Calculated properties

NaRhF6 (space group R-3) (-2.4% biaxial strain in the (0001) plane) was studied in SevenNet-0 (machine-learned potential) (remark: doubtful: it relaxed to a cell whose proportions differ from the given one's by over 8%), where its lowest optical-branch frequency at the BZ center (negative for an imaginary mode) equals 44.11 cm^-1.
Within r2SCAN+D3(BJ), SrAl₂S₄ (space group I422) (+1.6% biaxial strain parallel to (110), zero out-of-plane strain) is found to have a theoretical electronic band gap of 4.32 eV.
Within r2SCAN+SOC, Sc₄PAs₃ (space group Cmmm) (+1.5% [010] uniaxial strain) is found to have a V/N of 20.3 Å³ per atom.
Al4Te4BrClI2 (space group P1) was studied in SG4 (remark: doubtful: it includes the strain energy of another functional's geometry), where its formation energy from the elements equals -0.64 eV per atom.
Ruddlesden-Popper Ba₂ZrO₄ (-1.5% biaxial strain parallel to (001)) was studied in rVV10, where its E_strain equals 6.027 meV per atom and its average of the two in-plane principal stresses (tension taken as positive) equals -3.714 GPa.
Within r2SCAN+SOC, CaMoAsO₆ (space group P312) is found to have a theoretical electronic band gap of 0.26 eV.
wurtzite InP (+0.75% [11̄00] uniaxial strain) was studied in r2SCAN0, where its V/N equals 25.4 Å³ per atom. Experimentally, unstrained InP (F-43m) has a volume of 25.41 Å³/atom (diffraction).
Within vdW-DF-cx, SrHfSi₂O₇ (space group Cmcm) (remark: doubtful: it includes the strain energy of another functional's geometry) is found to have a formation energy from the elements of -3.20 eV per atom.